crystal, space group, method, remark, theoretical band gap Eg [eV], expt.
ordered Ba0.5Sr0.5Sm2O4, Pmc21, HSE06, 4f levels left out, 4.74, -
gamma-TeO2, -, an optimally tuned hybrid with spin-orbit coupling, -, 4.66, "TeO2 (α, P41212): optical gap = 3.75 eV"
GaZnCuSe3, Cm, HSE06, -, 1.16, -
ordered HgSn0.5Ge0.5P2, I-4, r2SCANh, -, 0.68, -
InRbTe2, I4/mcm, G0W0 with spin-orbit coupling, -, 2.13, -
Ga2Ba6O, P21/c, HSE06, -, 0.00, -
V3Fe2AgO12, P-1, r2SCAN+U, -, 0.94, -
BeGeSbP, Cc, r2SCAN, -, 0.43, -
Ti3MgN4, R-3m, r2SCAN, -, 0.00, -
InCd2AgS4, Pmn21, DD-r2SCANH with spin-orbit coupling, -, 2.30, -
GaSb, -, HSE06, -, 0.88, band gap = 0.67 eV (direct)
PdP2O6, Pmna, HSE06, -, 3.99, -
AlTb3, Pm-3m, r2SCAN, 4f levels left out, 0.00, -
Sb2O3, Fd-3m, r2SCANh, -, 4.35, "optical gap = 4.0 eV (roughly, for indirect transitions, at an unstated temperature, by optical measurements)"
Zn2AlO2N, Cmc21, HSE06, -, 3.31, -
Zn4TeSe3, R3m, r2SCAN+rVV10, -, 1.01, -